cubic FeCo in No. 227 by DFT-PBEsol → mean atomic volume 11 A^3/atom [experiment: FeCo (Pm-3m): volume 11.66 Å³/atom (diffraction)]